Compound  Symmetry  System  Method  Remark  Result  experiment
YAg2Si2  No. 139  Ca(Y) center, 1/5 substitution  r2SCAN+rVV10  -  substitutional energy 0.60 eV  -
LiH2OCl  No. 51  N(O) center, 1/8 substitution  HSE06  doubtful  theoretical largest energy gap near the Fermi level 3.552 eV  -
VPd2Cu  No. 69  Mn(V) center, 1/8 substitution  BEEF-vdW  -  density of states N(E) averaged over approximately E_F ± 0.4 eV 0.778 states/eV per atom; near-E_F spin polarization -3.80 %; net spin magnetisation per cell 2.556 μ_B; largest atomic spin magnetic moment 3.887 μ_B  -
Pt4S2Se3Te3  -  Bi(Te) center (site 1 of 3) in a sheet, 1/6 substitution  rev-vdW-DF2  -  theoretical occupied-unoccupied gap 0.000 eV  -
MgSnBi2  No. 122  (110)-oriented surface, film 7.1 angstroms in thickness  GGA-PBEsol  -  surface formation energy 0.38 J/m²  -
K2SCl4Br2  No. 87  (101)-oriented surface, film 22.7 angstroms in thickness  HSE06  -  theoretical E_g (direct) 2.648 eV  -
Sc8Te3Se5  No. 44  -  OFR2  doubtful: it includes the strain energy of another functional's geometry  E_f -1.51 eV per atom  -
Ti4ZnInO2  No. 187  Mn(Ti) center (site 1 of 2), 1/16 substitution  GGA-PBEsol  -  density of states N(E) averaged over approximately E_F ± 0.4 eV 0.640 states/eV per atom; near-E_F spin polarization -1.08 %; net spin magnetisation per cell 3.481 μ_B; largest atomic spin magnetic moment 3.312 μ_B  -
TiPtAuCu  No. 119  (100)-oriented surface, film 7.8 angstroms in thickness  MGGAC  -  electron work function 5.02 eV  -
SrGe  -  (001) film, about 10 Å thick  LDA  doubtful  density of states N(E) averaged over approximately E_F ± 0.2 eV 0.445 states/eV per atom  -
AgCrTiS4  P2  V substituting for Ti (site 2 of 2), 1 in 4  GGA-PBEsol  -  net spin magnetisation per cell 10.99 μ_B; largest atomic spin magnetic moment 2.508 μ_B  -
ZnSnSCl2  No. 63  -  HSE06  -  theoretical electronic band gap 3.10 eV  -
Pt2Pd8Sn  No. 12  (001)-oriented surface, film 5.9 angstroms in thickness  r2SCAN+rVV10  -  density of states N(E) averaged over approximately E_F ± 0.2 eV 1.250 states/eV per atom  -
pyrite-type palladium diselenide  -  Pb(Pd) center, 25% Pb-doped  GGA-PBEsol  -  theoretical occupied-unoccupied gap 0.000 eV  -
MgNi2Si2  -  thin (100)-oriented layer, roughly 11 angstroms thick, using the ordered phase's crystallographic axes, outermost magnesium atoms replaced by scandium  HSE06  -  electron work function 4.55 eV  -
CrCo5  No. 8  (010)-oriented surface, film 7.4 angstroms in thickness  r²SCAN  doubtful: the cells may be in different spin or electronic states, so their differences needn't come from the stated change  total magnetic moment per atom 1.70 Bohr magnetons per atom  -
VHf2NbC4  No. 12  (010)-oriented surface, film 6.3 angstroms in thickness  GAM  -  electron work function 3.57 eV  -
V2GeO6  No. 12  -  r²SCAN  -  volume 10.2 Å^3/atom  -
ScNi8Au3  No. 160  V(Ni)× center (site 2 of 4), 36-atom supercell, elemental reference states  r2SCAN+rVV10  doubtful: it includes the strain energy of another functional's geometry  formation enthalpy 1.16 eV  -
Rb2TeO2F4  C2/m  (110) surface, 10.4 Å film  GGA-PBEsol  -  theoretical electronic band gap 3.15 eV  -
NiCuAl  I4mm  (110) surface, 4.1 Å film  r²SCAN  -  average nearest-neighbor distance 2.403 angstrom; slab thickness between the outermost nuclei 2.300 angstrom; shortest interatomic contact 2.401 angstrom  -
SbH4Br  No. 129  -  RPA@r2SCAN  -  E_f 0.08 eV per atom  -
FeCo4Ni7  No. 2  -  r2SCAN+rVV10  -  density of states N(E) averaged over approximately E_F ± 0.4 eV 0.833 states/eV per atom; near-E_F spin polarization -67.42 %; largest atomic spin magnetic moment 3.080 μ_B  -
Co2Pt4Ni3  No. 12  (100)-oriented surface, film 12.2 angstroms in thickness  MACE-MPA-0 (machine-learned potential)  -  surface formation energy 2.11 J/m²  -
Rb2Sb2Al2O7  No. 164  (10-11)-oriented surface, film 12.7 angstroms in thickness  GGA-PBEsol  -  VBM depth below vacuum 4.80 eV  -
LaNiGe2  No. 63  (001)-oriented surface, film 6.3 angstroms in thickness  r2SCAN+rVV10  -  density of states N(E) averaged over approximately E_F ± 0.2 eV 0.776 states/eV per atom  -
Ti2VMoC4  No. 160  (11-20)-oriented surface, film 7.5 angstroms in thickness  HSE12s  -  density of states N(E) averaged over approximately E_F ± 0.2 eV 0.256 states/eV per atom  -
CaAuAgIn  No. 216  -  r²SCAN  -  density of states N(E) averaged over approximately E_F ± 0.4 eV 0.373 states/eV per atom  -
Ga2TeSe  No. 2  V(Te)× center (site 2 of 2), 32-atom host supercell  HSE06+D3(BJ)  -  theoretical largest energy gap near the Fermi level 0.531 eV; theoretical occupied-unoccupied gap 0.531 eV  GaTe0.5Se0.5 (alloy, monoclinic, C2/m): band gap 1.8 eV (nanostructure, photoluminescence)
V5Ru6Zn  No. 65  (010)-oriented surface, film 18.9 angstroms in thickness  HISS  doubtful: it includes the strain energy of another functional's geometry  surface formation energy 3.04 J/m²  -
MgPt2Zn2Ga2  No. 166  (11-20)-oriented surface, film 6.5 angstroms in thickness  r2SCAN+D3(BJ)-ATM  doubtful: it includes the strain energy of another functional's geometry  surface formation energy 1.31 J/m²  -
HfTi4Al2C3  R3m  -  GGA-PBEsol  -  density of states N(E) averaged over approximately E_F ± 0.4 eV 0.353 states/eV per atom  -